{"formula": "SrPd2Ge2", "sg": "I4/mmm", "case": "(100) surface, 6.5 Å film", "xc": "DFT-PBEsol", "calculated band gap [eV]": 0.00, "measured": "bulk SrPd2Ge2 (I4/mmm): band gap 0 eV (a metal, no gap)"}
{"formula": "TiSnTe2Se2", "case": "two-dimensional crystal", "xc": "hybrid DFT (HSE06)", "calculated band gap [eV]": 0.00}
{"formula": "VTaC2(110) slab", "sg": "P4/mmm", "case": "4.3 Å thick", "xc": "DFT (LDA)", "calculated band gap [eV]": 0.00}
{"formula": "Cd5S3Se2", "sg": "R3m", "xc": "DFT-PBE", "calculated band gap [eV]": 0.64}
{"formula": "CaPd2Ge2(100) slab", "sg": "I4/mmm", "case": "6.4 Å thick", "xc": "DFT-PBEsol", "calculated band gap [eV]": 0.00, "measured": "bulk CaPd2Ge2 (I4/mmm): band gap 0 eV (a metal, no gap)"}
{"formula": "alpha-lithium aluminum oxide", "xc": "DFT-PBE", "calculated band gap [eV]": 6.13}
{"formula": "BN (boron nitride)", "sg": "P-6m2", "case": "two-dimensional crystal, N = 4 layers", "xc": "DFT (LDA)", "calculated band gap [eV]": 4.21, "measured": "BN (P-6m2): optical gap 5.83 eV (film, 1 layer, UV-vis absorption)"}
{"formula": "WSeTe", "sg": "R3m", "xc": "hybrid DFT (HSE06)", "calculated band gap [eV]": 1.30}
{"formula": "pyrite-type osmium diselenide(001) slab", "case": "8.9 Å thick", "xc": "DFT-PBEsol", "calculated band gap [eV]": 0.26}
{"formula": "HfTaS2Te2", "sg": "P2/m", "case": "two-dimensional crystal, 1-layer slab", "xc": "DFT (LDA)", "calculated band gap [eV]": 0.00}
{"formula": "NaAgCl2", "sg": "P4/mmm", "xc": "HSE06@PBE", "calculated band gap [eV]": 2.80}
{"formula": "LiAg2Ge(110) slab", "sg": "Fm-3m", "case": "6.8 Å thick", "xc": "DFT-PBE", "calculated band gap [eV]": 0.00}
{"formula": "InGaPAs(100) slab", "sg": "Pmn21", "case": "8.3 Å thick", "xc": "DFT-PBE", "calculated band gap [eV]": 1.24}
{"formula": "Au (gold)", "sg": "I4/mmm", "case": "(001) face, 8.6 Å thick", "xc": "DFT-PBEsol", "calculated band gap [eV]": 0.00, "measured": "bulk Au (Fm-3m): band gap 0 eV (a metal, no gap)"}
{"formula": "RbCd4P3", "sg": "C2/m", "xc": "DFT-PBE", "calculated band gap [eV]": 0.00}
{"formula": "Ta2NbV3N6", "sg": "P-6", "xc": "LAK", "calculated band gap [eV]": 0.00}